{"formula": "Sr2UCu2S5", "sg": "C2/m", "case": "+3% uniaxial strain along [001], other dimensions held", "xc": "HSE06", "net magnetic moment μ [μB per atom]": 0.2}
{"formula": "tetragonal BaSrCa2S8", "sg": "#89", "xc": "PBEsol", "remark": "doubtful: two programs disagree under PBEsol", "me* [m_e]": 0.55}
{"formula": "Sc2Ga4AlInO12", "sg": "C2", "case": "+1% uniaxial strain along [100]", "xc": "PET-OMat-S (machine-learned potential)", "cell volume per atom [Å³/atom]": 12}
{"formula": "urea (CH4N2O)", "sg": "#113", "case": "under an applied pressure of 2 GPa", "xc": "LDA", "directional harmonic mean hole mass ⟨1/mh*⟩⁻¹ [m_e]": 3.794}
{"formula": "CaBi2O6", "sg": "P-31m", "case": "+1% biaxial strain in the (10-10) plane, other dimensions held", "xc": "PBEsol", "remark": "doubtful", "directional harmonic mean hole mass ⟨1/mh*⟩⁻¹ [m_e]": 3.596}
{"formula": "orthorhombic Pb2Si2CGe3", "sg": "#35", "xc": "HSE12s", "DOS within ~0.2 eV of EF [states/eV per atom]": 0.291}
{"formula": "hexagonal NaGaAsH", "sg": "#186", "xc": "WC", "remark": "doubtful: it includes the strain energy of another functional's geometry", "E_f [eV per atom]": -0.3}
{"formula": "orthorhombic Zn3SSeTe", "sg": "#44", "case": "-1.5% [010] uniaxial strain", "xc": "r2SCAN", "unit-cell parameter a [angstrom]": 4.061, "length of lattice vector b [angstrom]": 4.002, "cell length c [angstrom]": 17.20, "crystallographic density Dx [g/cm^3]": 5.166, "mean nearest-neighbor separation [angstrom]": 2.440, "shortest Se–X distance (X in the first shell) [angstrom]": 2.452}
{"formula": "γ-TiAl", "case": "+0.5% [001] uniaxial strain", "xc": "SCAN+rVV10", "cell volume per atom [Å³/atom]": 16}
{"formula": "tetragonal LiAlSe2", "sg": "#122", "case": "-2.4% [100] uniaxial strain", "xc": "DD-RSH-CAM", "calculated minimum direct band gap [eV]": 4.596, "measured": "unstrained LiAlSe2 (Pna21): band gap = 3.6 eV (powder, optical band gap)"}
{"formula": "tetragonal LuCuBi2", "sg": "#129", "xc": "HSE06", "cell volume per atom [Å³/atom]": 24}
{"formula": "tetragonal In2SnS", "sg": "#122", "case": "(001)-plane biaxial strain: +4.5%", "xc": "r2SCAN", "cell volume per atom [Å³/atom]": 32}
{"formula": "tetragonal PtIn3", "sg": "#139", "xc": "PBEsol", "cell volume per atom [Å³/atom]": 21}
{"formula": "CaGeAs2", "sg": "I-42d", "case": "at 0.5 GPa", "xc": "LDA", "cell volume per atom [Å³/atom]": 24}
{"formula": "tetragonal NbAlMo6", "sg": "#123", "case": "(001)-plane biaxial strain: +1.5%", "xc": "SCAN", "DOS within ~0.2 eV of EF [states/eV per atom]": 0.875}
{"formula": "orthorhombic Mg2AlSi2", "sg": "#71", "xc": "MACE-MPA-0 (machine-learned potential)", "cell volume per atom [Å³/atom]": 18}
{"formula": "CsYO2", "sg": "P63/mmc", "case": "at 10 GPa", "xc": "r2SCAN", "VRH shear modulus G [GPa]": 58.19, "Young's modulus E in the Hill approximation [GPa]": 152.0, "C11 [GPa]": 246.2, "C12 [GPa]": 93.51, "C13 [GPa]": 73.31}
{"formula": "triclinic AgSb2Br12", "sg": "#2", "case": "(001)-plane biaxial strain: +2.4%", "xc": "LDA", "calculated Eg [eV]": 0.0}
{"formula": "hexagonal LaFe2Ga", "sg": "#194", "case": "ferromagnetic order", "xc": "HSE06", "DOS within ~0.4 eV of EF [states/eV per atom]": 0.488, "spin polarization around the Fermi energy [%]": -5.55, "maximum site-projected spin moment [μB]": 2.693}
{"formula": "orthorhombic Ag3AsS4", "sg": "#31", "case": "shear strain of +6.75% between the [100] and [010] directions", "xc": "r2SCAN50", "calculated minimum direct band gap [eV]": 4.362}
{"formula": "tetragonal V3W2Al", "sg": "#123", "xc": "PBEsol", "remark": "without LO-TO splitting", "highest Γ-point phonon frequency [1/cm]": 354}
{"formula": "IrTi4Al5", "sg": "P4/mmm", "xc": "r2SCAN+rVV10", "E_f [eV per atom]": -0.6}
{"formula": "double perovskite Sr2AlTaO6", "case": "uniaxial ε_[110] = +2%, ε⊥ = 0", "xc": "WC", "calculated Eg [eV]": 3.5}
{"formula": "monoclinic YFeIn", "sg": "#12", "case": "under an applied pressure of 2 GPa", "xc": "PBEsol", "cell volume per atom [Å³/atom]": 20}